Simulation summary

PET-OMat-S (machine-learned potential) gives Ag2CdSiSSe3 (space group No. 8) a lowest optical phonon at the zone centre (negative if imaginary) of 31.15 cm⁻¹.
SCAN+rVV10 predicts that a neutral C interstitial in Sc5SbTe4 (space group No. 87) (supercell size: 30 atoms) has a density of states within about 0.4 eV of the Fermi level of 0.568 states/eV per atom.
rev-vdW-DF2 predicts that the (11-20) surface plane of Au3Sb2 (space group No. 166) (7.9 Å thick film) has a work function of 4.95 eV.
PBEsol predicts that Ti7Cr6 (space group R-3m) has a formation energy of 0.00 eV/atom.
PBEsol gives a neutral missing O atom in LaPtAlO6 (space group No. 149) (supercell size: 27 atoms, reference: pure elements) a formation energy of 1.46 eV.
r²SCAN predicts that YNi2Ga (space group No. 194) has a density of states within about 0.4 eV of the Fermi level of 0.582 states/eV per atom.
r²SCAN+rVV10 gives the (100) surface plane of Cu2Ru3O8 (space group No. 12) (9.4 Å thick film) a work function of 5.47 eV.
HSE06 predicts that a neutral P-on-Ga antisite (site 3 of 3) in InGa5P6 (space group No. 25) (supercell size: 24 atoms) has a theoretical widest gap near the Fermi level of 0.354 eV, a theoretical gap between filled and empty levels of 0.144 eV, a net spin moment of the cell of 0.000 μB and a largest spin moment on one atom of 0.000 μB.
HSE06 predicts that the (010) surface plane of Zr4Ta2C5 (space group No. 12) (9.7 Å thick film) has a work function of 3.12 eV.
HISS gives an As substitutional on N (site 2 of 2) in hexagonal Ta2N (space group No. 162) (substitution level 1/9) a density of states within about 0.4 eV of the Fermi level of 0.284 states/eV per atom.
r²SCAN gives a neutral missing Y atom in Y2Sc4InN7 (space group No. 166) (supercell size: 42 atoms) (remark: doubtful: the moment doesn't fit the electron count, so bands are partly filled on this k-mesh) a net spin moment of the cell of 1.875 μB and a largest spin moment on one atom of 0.457 μB.
HSE06 gives a neutral Ga-on-In antisite (site 5 of 6) in ScIn6GaN8 (space group No. 6) (supercell size: 32 atoms) a theoretical widest gap near the Fermi level of 1.306 eV and a theoretical gap between filled and empty levels of 1.306 eV.
HSE06 predicts that Rb4TeSSe4 (space group No. 8) has a theoretical band gap of 1.79 eV.
AM05 predicts that a (110) film of Ti3Fe2Pd (about 8 Å thick (on the ordered crystal's own axes), with Co for the outermost Fe) has a density of states within about 0.2 eV of the Fermi level of 0.821 states/eV per atom.
HSE06 gives the (100) surface plane of Ba2TaS2Se2 (space group No. 139) (7.2 Å thick film) (remark: doubtful) a work function of 3.04 eV.
AFQMC predicts that rock-salt BaO has a volume of 21.2 Å³/atom.
PBEsol predicts that a neutral Se interstitial in KCr5Se8 (space group No. 12) (supercell size: 28 atoms, reference: pure elements) has a formation energy of 1.84 eV.
PET-MAD-S 1.6 (machine-learned potential) gives Ca6MoWO12 (space group No. 148) a volume of 13.8 Å³/atom.
EV93 predicts that a neutral missing Sn atom (next to 1 Au and 1 Sn) in Sr3AuSn3 (space group No. 2) (supercell size: 28 atoms) has a density of states within about 0.4 eV of the Fermi level of 0.357 states/eV per atom.
BEEF-vdW gives a neutral missing Ti atom in TiCoAl (space group No. 63) (supercell size: 36 atoms) a density of states within about 0.4 eV of the Fermi level of 0.868 states/eV per atom.
r²SCAN+D3(BJ) predicts that a sheet of ordered ZrSe0.75Te1.25 (space group No. 6) (layer number N = 1) (remark: doubtful: the average over energy may be far from the value at the Fermi level itself, and can even change the other way) has a density of states within about 0.2 eV of the Fermi level of 0.169 states/eV per atom.
HSE06 predicts that a Sn substitutional on Al in SrAl2Te4 (space group No. 66) (substitution level 1/8) has a theoretical widest gap near the Fermi level of 0.927 eV and a theoretical gap between filled and empty levels of 0.000 eV.
DD-r²SCANH gives Bi substituting for Si in CuSiO3 (space group Pmma) (1 in 6) (remark: not the ground state; doubtful) a theoretical widest gap near the Fermi level of 2.583 eV. As measured, undoped CuSiO3 (dehydrated dioptase, R-3) has a band gap of 3.52 eV (powder, 300 K, UV-VIS reflectance).
PBEsol predicts that K8CaSe9 (space group No. 8) (pair in the far arrangement) (remark: doubtful) has an interaction energy of the pair (negative for attraction) of 0.105 eV.
LDA gives the (001) surface plane of Mg8Rh2Au (space group No. 12) (12.4 Å thick film) (remark: doubtful: it includes the strain energy of another functional's geometry) a surface energy of 1.36 J/m2.
BEEF-vdW gives the (110) surface plane of AgCu3 (space group No. 123) (11.4 Å thick film) (remark: doubtful: it includes the strain energy of another functional's geometry) a surface energy of 1.08 J/m2.
HSE06 gives Sc4MoWO12 (space group No. 38) a mean distance from W to its 4 nearest neighbours of 1.775 Å.
SevenNet-l3i5 (machine-learned potential) gives a Ge substitutional on Sb (5-fold site) in a sheet of InSb2S4F (substitution level 1/8) a substitution energy of 0.20 eV.
LDA predicts that CsBrF6 (space group No. 148) has a mean electron effective mass of 2.47 m_e.
MACE-MPA-0 (machine-learned potential) gives a neutral Te-on-Re antisite in HfRe3S4Te4 (space group R3m) (24-atom cell, from the pure elements) a formation energy of 2.70 eV.
PBEsol predicts that the (001) surface plane of Fr5HF4 (space group No. 87) (6.1 Å thick film) has a theoretical smallest direct gap of 2.539 eV.
r²SCAN predicts that a (100) film of Pd2AuIn2 (about 11 Å thick, orientation given in the ordered crystal's axes, with antimony in place of the outermost indium) has a work function of 4.59 eV.